With PET-OMat-S (machine-learned potential), we obtain for Fe2NiSi (space group P4/mmm) a C11 of 212.2 GPa, a C12 of 227.4 GPa, a C13 of 109.3 GPa, a C33 of 290.8 GPa and a C44 of 100.2 GPa.

With LDA, we obtain for Zr4S2Se5Te (space group P3m1) ((0001) plane strained biaxially by -0.5%) a DOS within ~0.4 eV of EF of 0.211 states/eV per atom.

With PBEsol, we obtain for Rb2SnSe2O8 (space group R-3m) a K0 of 40 GPa.

With LDA, we obtain for ordered Si0.75Ge0.25C (space group Cm) (ordered Cm structure with 38% unlike-atom pairs) (remark: doubtful: it includes the strain energy of another functional's geometry) an E − E(Cm order, 42% unlike pairs) of -2.331 meV per atom.

With TM, we obtain for K3ScH2F4 (space group C2/m) (remark: doubtful: it includes the strain energy of another functional's geometry) a ΔHf of -2.35 eV/atom.

Calculations on W2Zr2Se3Te5 (space group P3m1) with rev-vdW-DF2 yield a crystallographic density Dx of 7.636 g/cm³, an avg. NN distance rNN of 2.723 angstrom, a cell length a of 3.609 angstrom, a unit cell dimension c of 27.48 angstrom and a ⟨dNN⟩ (Zr site, 6-fold coordination) of 2.788 angstrom.

With LDA, we obtain for Rb2GeBr3Cl2I (space group P1) (remark: doubtful: it includes the strain energy of another functional's geometry) an E − E(Cm order, 60% unlike pairs) of -8.170 meV per atom.

Calculations on TaIrCo6 (space group P4/mmm) with LDA (remark: doubtful: the smearing may have much effect on the result) yield a magnetization M of 0.27 μ_B/atom.

With r²SCAN+D3(BJ), we obtain for CO2 (space group R-3m) a K0 of 9 GPa. Measurements on CO2 (I, Pa-3) find a bulk modulus of 6.1 GPa.

Calculations on LaBi2O4Cl (space group P4/mmm) ((001) plane strained biaxially by -0.5%) with HSE06 yield a calculated smallest valence-to-conduction band gap at the same k-point of 2.779 eV, a harmonic mean of the directional hole effective masses of 0.921 m₀ and a median photon energy of the optical transitions of 7.512 eV. As measured, unstrained LaBi2O4Cl (P21/c) has a band gap of 2.79 eV (powder, optical absorption edge).

With WC, we obtain for Ta4N5 (space group I4/m) a DOS within ~0.2 eV of EF of 0.178 states/eV per atom.

With PBEsol, we obtain for InMn2Rh3 (space group P4/mmm) a calculated VBM–CBM gap of 0.00 eV.

Calculations on Sn4C2TeSe (space group P-6m2) (at 9 GPa) with r²SCAN+SOC yield a volume per atom of 18.6 A^3/atom.

Calculations on C14H18Ag2Cl4As2 (space group C2/m) with r2SCAN yield a DOS within ~0.4 eV of EF of 0.078 states/eV per atom.

Calculations on ordered Zr0.5Ti0.5Si (space group Pmm2) (3 GPa) with r2SCAN yield a volume per atom of 16.1 A^3/atom.

With r2SCAN, we obtain for Ti4CoGa3 (space group Pmm2) a volume per atom of 15.3 A^3/atom.